Simulation summary

## InGaSbAs (space group P3m1)
SevenNet-l3i5 (machine-learned potential) results
volume: 30 Å³/atom

## AlBN2 (space group P3m1, #156), -1.6% (0001) biaxial strain
SevenNet-l3i5 (machine-learned potential) results
volume: 8 Å³/atom

## ordered Ge1.5Si1.5C (space group R3m, #160)
PBE results
volume: 16 Å³/atom

## ordered Ga0.5Al0.5P (space group P3m1, #156), uniaxial [1-100] strain of -1%
PBEsol results
volume: 20 Å³/atom

## O5Ta2 (space group Pbam, #55), -2% (001) biaxial strain
PBEsol results
volume: 17 Å³/atom
expt.: unstrained O5Ta2 (Pmmm): volume 12.73 Å³/atom (diffraction)

## ordered Mg0.5Zn0.5O (space group R-3m, #166), +0.75% (0001) biaxial strain
rigid-ion Morse (force field) results
volume: 9 Å³/atom

## fcc Ge, at a pressure of 1.5 GPa
GFN1-xTB (tight binding) results
volume: 18 Å³/atom
expt.: Ge (Fd-3m) at ambient pressure: volume 22.64 Å³/atom (298 K, diffraction)

## AlLa2O6Ru (space group I4/m, #87), uniaxial [001] strain of +1.2%
PBE results
volume: 12 Å³/atom